NiKPO4 (space group Pna21, orthorhombic)
functional: r²SCAN, with a whole hole
cross-section at the first peak of the O K edge with a whole hole: 1.526 Mb
first peak of the O K edge with a whole hole: 536.46 eV
first inflection of the O K edge with a whole hole: 531.2 eV
tallest peak of the O K edge with a whole hole: 536.5 eV

TaCrO4 (space group I41md, tetragonal)
functional: r²SCAN+rVV10
largest longitudinal piezoelectric strain coefficient: 1.43 pC/N
largest longitudinal piezoelectric stress coefficient: 0.35 C/m²
largest transverse coefficient e31,f of a clamped film: 0.42 C/m²
hydrostatic piezoelectric coefficient: 0.2 pC/N
least principal strain coefficient in a field along the polar axis: -0.7 pC/N
largest piezoelectric shear coefficient: 3.6 pC/N

NaCu2Te2 (space group P-3m1)
functional: r²SCAN+rVV10
formation energy: -0.39 eV per atom

GaAl3N4 (space group Pmn21)
functional: G₀W₀@r²SCAN (with r²SCAN's spin-orbit coupling added)
calculated least direct gap by G0W0 with spin-orbit coupling: 5.59 eV
calculated excess of the least direct gap over the band gap by G0W0 with spin-orbit coupling: 0.00 eV

AlZnAsS (space group Pmn21, orthorhombic), (010) surface plane
functional: r²SCAN
surface energy: 0.48 J/m²

In3Rh2Ti3 (space group P-62m, hexagonal)
functional: Meep, on r²SCAN
wire-grid extinction ratio at 365 nm: 37.5 dB
wire-grid transmittance at 365 nm: 64 %

NiV2Ti2 (space group I4/mmm, tetragonal)
functional: r²SCAN
net magnetic moment: 0.00 μB per atom

Sn2CaBa2N2 (space group P21/m, monoclinic)
functional: r²SCAN
net magnetic moment: 0.00 μB per atom

PbGeO3 (space group R-3, rhombohedral)
functional: HSE06+D3
volume: 14.7 Å³ per atom
measured: PbGeO3 (P2/c): volume 15.95 Å³/atom (diffraction)

Zn3Pt (space group I4/mmm, tetragonal)
functional: r²SCAN
density: 11.64 g/cm³
energy above competing phases: -13 meV/atom
cohesive energy: 2.95 eV/atom
states at Fermi level: 0.21 per eV per atom

TiSn2O6 (space group P42/mnm), temperature: 300, mass of: Sn, mass: 178.5
functional: Boltzmann equation in r²SCAN, with Sn's mass set to 178.5
mean lattice thermal conductivity at 300 K by the Boltzmann equation in r2SCAN, with one element's mass changed: 17.51 W/(m K)
lattice thermal conductivity in its best direction at 300 K by the Boltzmann equation in r2SCAN, with one element's mass changed: 19.09 W/(m K)
lattice thermal conductivity in its worst direction at 300 K by the Boltzmann equation in r2SCAN, with one element's mass changed: 16.72 W/(m K)
ratio of the best direction's lattice thermal conductivity to the worst's at 300 K by the Boltzmann equation in r2SCAN, with one element's mass changed: 1.14
mean lattice thermal conductivity with one isotope of each element at 300 K by the Boltzmann equation in r2SCAN, with one element's mass changed: 18.08 W/(m K)
mean width of the phonons, as a share of their frequency, at 300 K by the Boltzmann equation in r2SCAN, with one element's mass changed: 1.50 %

HgCu2GeSe2S2 (space group C2, monoclinic), temperature: 300, mass of: Hg, mass: 112.4
functional: Boltzmann equation in r²SCAN, with Hg's mass set to 112.4
remark: without scattering by electrons
lattice thermal conductivity along b at 300 K by the Boltzmann equation in r2SCAN, with one element's mass changed: 1.80 W/(m K)
lattice thermal conductivity along c at 300 K by the Boltzmann equation in r2SCAN, with one element's mass changed: 2.19 W/(m K)

Ni4Al3Ge (space group R3)
functional: G₀W₀@r²SCAN
lifetime of electrons at 2 eV by G0W0: 8.8 fs
inelastic mean free path of electrons at 2 eV by G0W0: 4.9 nm
inelastic mean free path of electrons at 5 eV by G0W0: 2.4 nm
lifetime of holes at 2 eV by G0W0: 10.4 fs
inelastic mean free path of holes at 2 eV by G0W0: 0.9 nm

CaV2(AsO4)2F2 (space group C2)
functional: Boltzmann equation in r²SCAN+U
share of the lattice thermal conductivity that is tunnelling between modes at 300 K by the Boltzmann equation in r2SCAN+U: 16.34 %
mean width of the phonons, as a share of their frequency, at 300 K by the Boltzmann equation in r2SCAN+U: 2.56 %

Mg2Ge2As3P (space group C2, monoclinic), (11-1) surface plane
functional: r²SCAN
surface energy: 0.70 J/m²

Zr2B (space group R-3m, rhombohedral)
functional: r²SCAN
volume: 17.0 Å³ per atom

orthorhombic Sr2Ge (space group Pnma)
functional: HSE06 with spin-orbit coupling
band gap by HSE06 with spin-orbit coupling: 0.78 eV
inversion energy by HSE06 (negative if inverted): 0.86 eV

Sc3SnC (space group Pm-3m)
functional: r²SCAN
formation energy: -0.89 eV per atom

SnTe2 (space group P-3m1, trigonal)
functional: r²SCAN
density: 6.02 g/cm³
energy above competing phases: 48 meV/atom
cohesive energy: 2.73 eV/atom
states at Fermi level: 0.30 per eV per atom

ZrHf4C4 (space group I4/m, tetragonal)
functional: r²SCAN, for the best-conducting or the mean polarisation
remark: above a zero of ε1 at 0.94 eV that is too damped to count
energy of the lowest plasmon for the best-conducting or the mean polarisation: 20.24 eV

CdS (space group P6222, hexagonal)
functional: Boltzmann transport with scattering in proportion to the density of states (r²SCAN's bands fitted to HSE06's, with spin-orbit coupling)
Seebeck coefficient with 10²¹ holes per cm³ at 600 K, with scattering in proportion to the density of states: -48 μV/K

ordered CdTe0.25Se0.75 (space group I-42m, tetragonal), temperature: 300
functional: r²SCAN+rVV10
lattice thermal conductivity along c at 300 K by the Boltzmann equation in r2SCAN: 3.84 W/(m K)

PdNa2O2 (space group Immm, orthorhombic)
functional: HSE06
calculated least direct gap: 3.76 eV

ordered ZnSe0.2S0.8 (space group I-4, tetragonal)
functional: HSE06+D3
volume: 19.8 Å³ per atom

ordered AlSb0.5P0.5 (space group I-42d, tetragonal)
functional: r²SCAN+rVV10
calculated band gap: 1.46 eV

Fe7Mn2 (space group P-3m1, trigonal)
functional: r²SCAN
bulk modulus: 140 GPa

CuK2P (space group Cmcm, orthorhombic)
functional: r²SCAN
bulk modulus: 26 GPa

PbSe (space group Cmcm, orthorhombic)
functional: HSE06, on the structure from r²SCAN+rVV10, of the electrons alone, at long wavelengths
birefringence in HSE06: 0.854
refractive index in HSE06: 3.821
measured: PbSe (Fm-3m): refractive index 4.65 (at 1240 nm)

La3SbSe2 (space group C2/m, monoclinic)
functional: r²SCAN
volume: 30.7 Å³ per atom

N2O (space group Pnma, orthorhombic)
functional: r²SCAN
distance of the first peak above the first inflection: 0.4 eV

CaSiF6 (space group Fm-3m)
functional: r²SCAN
calculated band gap: 8.33 eV

Al4Mn3 (space group Immm, orthorhombic)
functional: revTPSS
volume: 13.0 Å³ per atom